{"compound": "ordered Ge0.875Sn0.125", "space_group": "#156", "system": "biaxially strained by -1.5% in the (0001) plane", "method": "SevenNet-l3i5 (machine-learned potential)", "volume [Å³/atom]": 24.7}
{"compound": "YPt5", "space_group": "#191", "method": "DFT-PBEsol", "volume [Å³/atom]": 17.7}
{"compound": "ordered Hf0.5Ti0.5GeO4", "space_group": "#12", "system": "biaxially strained by -1% in the (010) plane", "method": "PET-OMat-S (machine-learned potential)", "volume [Å³/atom]": 10.6}
{"compound": "Pb3GeSn2", "space_group": "#156", "method": "DFT-r2SCAN", "volume [Å³/atom]": 36.3}
{"compound": "HfZrO4", "space_group": "Pc", "method": "SevenNet-0 (machine-learned potential)", "volume [Å³/atom]": 11.5}
{"compound": "FeSi-type PtAl", "system": "at p = 12 GPa", "method": "DFT-r2SCAN", "volume [Å³/atom]": 13.8}
{"compound": "WSSe", "space_group": "#6", "system": "biaxially strained by -2.4% in the (001) plane", "method": "GFN1-xTB (tight binding)", "volume [Å³/atom]": 17.1}
{"compound": "Ca2SiO4", "space_group": "#186", "method": "DFT-PBEsol", "volume [Å³/atom]": 13.7, "observed": "Ca2SiO4 (P21/c): volume 12.32 Å³/atom (diffraction)"}